DFT results

formula & space group & system & observed & method & remark & result \\
\hline
GaHf$_{2}$N & R3m, rhombohedral & pressure: 7.5 GPa & - & r²SCAN & - & intrinsic resistivity at 300 K 20.9 μΩ-cm \\
Sr2TlInBr2Cl4 & P1 & - & - & r²SCAN & - & ΔH$_{f}$ -2.03 eV atom⁻¹ \\
MgN$_{2}$Zr & R$\bar{3}$m, rhombohedral & -3% (0001) biaxial strain & - & GGA-PBEsol & without LO-TO splitting & highest-frequency Γ mode without LO–TO splitting 661 cm-1 \\
AsGa$_{2}$InP$_{2}$ & I$\bar{4}$m2, tetragonal & - & - & GGA-PBEsol & - & frequency of the lowest Γ-point optical mode (negative values denote imaginary frequencies) 70.28 cm-1; isotropic average of the lattice thermal conductivity tensor at 300 K 30.86 W/mK; 300 K lattice thermal conductivity (LTC) transverse to the c axis 33.56 W/mK; average κ$_{L}$ at 300 K (isotopically pure) 31.37 W/mK \\
LaLuCu2O2Se2 & P4mm & on the lattice of LaLuCu2O2Te2 & - & r²SCAN+D3(BJ)-ATM & doubtful & mean electronic dielectric constant ε$_{∞}$ 7.402; direction-averaged n(0) 2.721 \\
SSb$_{4}$SeTe$_{4}$ & P2/m, monoclinic & - & - & MACE-MPA-0+D3(BJ) (machine-learned potential) & - & ΔH$_{f}$ -0.21 eV atom⁻¹ \\
MoO$_{4}$Y & C2/c, monoclinic & - & - & GGA-PBEsol & - & V/N 11.9 Å^3/atom \\
CuMgSe$_{4}$Zn$_{2}$ & I$\bar{4}$2m, tetragonal & - & - & HSE06 & - & ΔH$_{f}$ -0.74 eV atom⁻¹ \\
NbNi$_{2}$ & Cmcm, orthorhombic & -0.8% (001) biaxial strain & - & GGA-PBEsol & - & frequency of the lowest Γ-point optical mode (negative values denote imaginary frequencies) 57.00 cm-1 \\
MoRu$_{2}$Ti & Cmcm, orthorhombic & - & - & PET-OMat-S (machine-learned potential) & - & V/N 14.8 Å^3/atom \\
FeNbPdPt & I$\bar{4}$m2, tetragonal & - & - & r²SCAN & - & V/N 14.9 Å^3/atom \\
C54 TiGe2 & Fddd & -1% biaxial strain in the (100) plane & unstrained TiGe2 (Fddd): volume = 15.97 Å³/atom (diffraction) & HSE06 & - & V/N 15.4 Å^3/atom \\